Task: estimate the DFT (PBEsol) result for InAuAgSn (P3m1).
Answer: volume 22.1 Å³ per atom

Q: What does SevenNet-0 (machine-learned potential) give for beta-HgS (at 1 gigapascals)?
A: The volume is 26.6 Å³ per atom.
In experiments on HgS (F-43m) at ambient pressure, the volume is 25.05 Å³/atom (diffraction).

Task: estimate the DFT (PBEsol) result for 6H-SiC (+0.8% [0001] uniaxial strain).
Answer: volume 10.4 Å³ per atom
When unstrained SiC (6-layer polytype, P63mc) is measured, the volume is 10.36 Å³/atom (diffraction).

Task: estimate the r2SCAN meta-GGA result for anti-NiAs-type NbN ((0001) plane strained biaxially by -1%).
Answer: volume 10.5 Å³ per atom
Experiment gives unstrained NbN (P63/mmc) a volume of 10.55 Å³/atom (diffraction).

Q: What does PET-OMAD-S (machine-learned potential) give for the Nb-W compound NbW₃ (Fm-3m)?
A: The volume is 16.1 Å³ per atom.

Q: What does r2SCAN+D3(BJ) give for zinc-blende ZnSe (F-43m) ((001) plane strained biaxially by -0.75%)?
A: The volume is 22.2 Å³ per atom.
In experiments on unstrained ZnSe (F-43m), the volume is 22.76 Å³/atom (diffraction).

Q: What does DFT (PBEsol) give for scandium nickel palladium antimonide (Sc₄NiPd₃Sb₄) (P-43m)?
A: The volume is 20.2 Å³ per atom.

Task: estimate the DFT (PBEsol) result for the Ag-Cu-Sn compound AgCuSn₂ (P-3m1).
Answer: volume 20.3 Å³ per atom

Task: estimate the DFT (PBEsol) result for zinc-blende BeSe (F-43m) (+1.2% [110] uniaxial strain).
Answer: volume 17.0 Å³ per atom

Q: What does PET-OMAD-S (machine-learned potential) give for K4Mg4SbP3 (I4mm)?
A: The volume is 26.3 Å³ per atom.

Task: estimate the DFT (PBEsol) result for ZrMoN2 (P-6m2).
Answer: volume 10.7 Å³ per atom

Q: What does DFT (PBE) give for Ta2NbN3 (P-62m)?
A: The volume is 11.5 Å³ per atom.

Q: What does PW91 give for cubic Mg₂Si (+1.5% [001] uniaxial strain)?
A: The volume is 21.6 Å³ per atom.
In experiments on unstrained Mg2Si (Fm-3m), the volume is 21.34 Å³/atom (diffraction).

Q: What does DFT-LDA give for sudburyite (PdSb) (P6₃/mmc)?
A: The volume is 20.0 Å³ per atom.
As measured, PdSb (P63/mmc) has a volume of 20.10 Å³/atom (diffraction).

Task: estimate the PBE+D3 result for LiBC (P6₃/mmc) (at 3 gigapascals).
Answer: volume 7.4 Å³ per atom

Task: estimate the PET-OMAD-S (machine-learned potential) result for MgAl2O4 spinel (Fd-3m) (-1% uniaxial strain along [001]).
Answer: volume 9.5 Å³ per atom
When unstrained MgAl2O4 (Fd-3m) is measured, the volume is 9.87 Å³/atom (diffraction).